Computed values

- tetragonal TiTaMo6 (P4/mmm): PET-MAD-S 1.6 (machine-learned potential) V/N 16.0 Å³ per atom
- pyrite-type MgO2: LDA lowest Γ-point phonon frequency excluding acoustic modes (imaginary reported as negative) 219.6 1/cm, average ε∞ 3.012, polarization-averaged long-wavelength refractive index 1.736, optical birefringence (extraordinary minus ordinary) 0.000
- tetragonal ordered BaHf0.5Zr0.5O3 (P4/mmm), +1.5% uniaxial strain along [001]: PBEsol (remark: without LO-TO splitting) top zone-centre optical mode 677 1/cm
- trigonal Ge2InSbTe5 (P3m1), -0.8% uniaxial strain along [1-100]: r2SCAN+rVV10 average lateral strain 0.298 %
- L10 PtZn, +0.5% biaxial strain in the (001) plane: SevenNet-l3i5 (machine-learned potential) (remark: without LO-TO splitting) top zone-centre optical mode 182 1/cm
- orthorhombic BaPbZr2O6 (Pmm2), -2% biaxial strain in the (001) plane: PBEsol lowest Γ-point phonon frequency excluding acoustic modes (imaginary reported as negative) 50.11 1/cm, average ε∞ 5.446, polarization-averaged long-wavelength refractive index 2.334
- K2Si3C (R32): WC (remark: doubtful: it includes the strain energy of another functional's geometry) formation enthalpy 0.45 eV/atom
- rock-salt GeC, -3% biaxial strain in the (001) plane: GFN1-xTB (tight binding) computed energy gap 0.00 eV
- cubic Ti3SiC4 (P-43m): LDA lattice parameter a 4.575 Å, density 3.811 g cm⁻³, average nearest-neighbor distance ⟨dNN⟩ 1.941 Å
- monoclinic ordered GaP0.2As0.6Sb0.2 (Cm): LAK direction-averaged hole mass mh (harmonic mean) 0.165 m_0
- monoclinic ordered W0.8Mo0.2C (Cm): MACE-MPA-0 (machine-learned potential) Hill-averaged shear modulus GH 232.6 GPa, VRH Young's modulus 598.0 GPa, polycrystalline Poisson's ratio ν (Hill average) 0.286, polycrystalline longitudinal sound velocity 7.327 km/s, S-wave velocity of the polycrystalline material 4.012 km/s, elastic-constant Debye temperature TD 613.2 K
- Sn3Ge (P3m1): RPBE formation enthalpy 0.05 eV/atom
- wurtzite Si0.5Ge0.5: PBEsol incompressibility 81 GPa
- GeSSe, 2D sheet: PBEsol (remark: doubtful) workfunction 5.90 eV
- rhombohedral Ni3TeO6 (R3), -3% biaxial strain in the (0001) plane: MACE-MPA-0 (machine-learned potential) V/N 10.4 Å³ per atom [experiment: unstrained Ni3TeO6 (R3): volume = 10.34 Å³/atom (diffraction)]
- orthorhombic CeNiSi2 (Cmcm), -3% biaxial strain in the (001) plane, other dimensions held: PBE near-Fermi-level density of states (DOS, window half-width ≈ 0.2 eV) 0.982 states/eV per atom, strain energy per atom 30.33 meV per atom, average in-plane stress (σxx + σyy)/2 (tensile > 0) -10.25 GPa